Simulation summary

cubic barium disilicide by MACE-MPA-0 (machine-learned potential) → V/N 25.3 A^3/atom [experiment: BaSi2 (P-3m1): volume 25.20 Å³/atom (diffraction)]
MoGeSi (space group #107), ε_biax = +1.6% in the (001) plane by RPBE → V/N 15.2 A^3/atom
Ga2AlNP2 (space group #44) by PW91 → V/N 17.1 A^3/atom
Gd2SiMoO8 (space group #82) by CHGNet 0.3.0 (machine-learned potential) → V/N 12.4 A^3/atom
SrAl2HfO6 (space group #44), under 3 GPa pressure by GGA-PBE → V/N 10.4 A^3/atom
NiCuAl2 (space group #10) by GGA-PBEsol → V/N 12.7 A^3/atom
bcc iron (space group #229) by GGA-PBE → V/N 11.5 A^3/atom [experiment: volume 11.64 Å³/atom (10 K, diffraction)]
SbVC2 (space group P63mc) by PBE+D3(BJ) → V/N 16.0 A^3/atom
Sr2ZrPbO6 (space group #25) by SevenNet-l3i5 (machine-learned potential) → V/N 15.4 A^3/atom
Al4NPAs2 (space group R3m) by GFN1-xTB (tight binding) → V/N 19.3 A^3/atom
Li2FeO2F (space group #164) by PBE+U → V/N 9.1 A^3/atom
BiSbSe3 (space group #62), -2% uniaxial deformation along [010] by DFT-LDA → V/N 26.4 A^3/atom
cubic perovskite cesium strontium fluoride by GGA-PBEsol → V/N 21.3 A^3/atom
zinc-blende gallium(III) nitride by r2SCAN meta-GGA → V/N 11.7 A^3/atom [experiment: GaN (P63mc): volume 11.52 Å³/atom (diffraction)]
hcp Rh (space group P63/mmc) by PET-OMAD-S (machine-learned potential) → V/N 13.5 A^3/atom [experiment: Rh (Fm-3m): volume 13.75 Å³/atom (diffraction)]
ordered Sn0.0625Ge0.0625Si0.875 (space group #115) by GGA-PBE → V/N 21.4 A^3/atom
Ga6PAs2Sb3 (space group #6), -0.5% uniaxial deformation along [010] by PET-OMat-S (machine-learned potential) → V/N 26.3 A^3/atom
ZrPtS4 (space group #12), ε_biax = +0.75% in the (100) plane by optB88-vdW → V/N 21.2 A^3/atom
cubic tungstic oxide, -2% uniaxial deformation along [110] by vdW-DF-C09 → V/N 13.8 A^3/atom [experiment: unstrained WO3 (P21/c): volume 13.24 Å³/atom (diffraction)]
ordered In0.375Al0.625Sb (space group #8), ε_biax = +1% in the (010) plane by CHGNet 0.3.0 (machine-learned potential) → V/N 32.4 A^3/atom
Fe4Co3Ni (space group #229) by GGA-PBE → V/N 11.5 A^3/atom
ruthenium diboride (RuB2) (space group #59) by r2SCAN meta-GGA → V/N 9.0 A^3/atom [experiment: volume 8.97 Å³/atom (diffraction)]
CoPd (space group P4/mmm), -1% biaxial strain in the (001) plane by GGA-PBEsol → V/N 12.6 A^3/atom
In3GaTe4 (space group P3m1) by PBE+D3(BJ) → V/N 33.4 A^3/atom
β-NbNO, +1.5% uniaxial deformation along [001] by PET-MAD-S 1.6 (machine-learned potential) → V/N 10.9 A^3/atom [experiment: unstrained NbNO (P21/c): volume 10.65 Å³/atom (diffraction)]
ordered Sc0.5Ga0.5N (space group #156), ε_biax = +2% in the (11-20) plane by PET-OMAD-S (machine-learned potential) → V/N 13.1 A^3/atom
LiLaTi2O6 (space group #121), under 3 GPa pressure by RPBE → V/N 11.5 A^3/atom
Sc5Ni2In4 (space group #55) by GGA-PBE → V/N 20.1 A^3/atom
PbF2 (space group Fm-3m) by DFT-LDA → V/N 16.4 A^3/atom [experiment: volume 18.02 Å³/atom (diffraction)]
Li4RuIrO6 (space group #5), ε_biax = +2.4% in the (010) plane by PET-OMat-S+D3(BJ) (machine-learned potential) → V/N 9.0 A^3/atom
Cr3TaCN3 (space group #156), +1.6% uniaxial deformation along [0001] by PET-MAD-S 1.6 (machine-learned potential) → V/N 9.0 A^3/atom
LuRhCo (space group #74) by PET-OMat-S (machine-learned potential) → V/N 16.0 A^3/atom